Calculated properties

Task: estimate the GGA-PBE result for a nanosheet of WSe₂.
Answer: mean nearest-neighbour (NN) spacing 2.548 Å, thickness d from the bottommost to the topmost atom 3.361 Å, length of lattice vector a 3.318 Å and Se-site bond length averaged over the 3 nearest neighbours 2.548 Å

Q: What does r2SCAN+D3(BJ) give for Zn₃HgSeSTe₂ [P3m1] (remark: doubtful: it includes the strain energy of another functional's geometry)?
A: The formation enthalpy is -0.53 eV per atom.

Q: What does GGA-PBE give for Ni₃Sn₄ [C2/m] (under biaxial strain of +0.5% in the (001) plane)?
A: The average volume per atom is 18.5 Å³/atom.
Experiment gives unstrained Ni3Sn4 (C2/m) a volume of 17.86 Å³/atom (diffraction).

Task: estimate the SevenNet-l3i5 (machine-learned potential) result for rock salt SnS [Fm3̄m] (under biaxial strain of +1% in the (001) plane).
Answer: average volume per atom 25.4 Å³/atom
Experimentally, unstrained SnS (Fm-3m) has a volume of 24.39 Å³/atom (diffraction).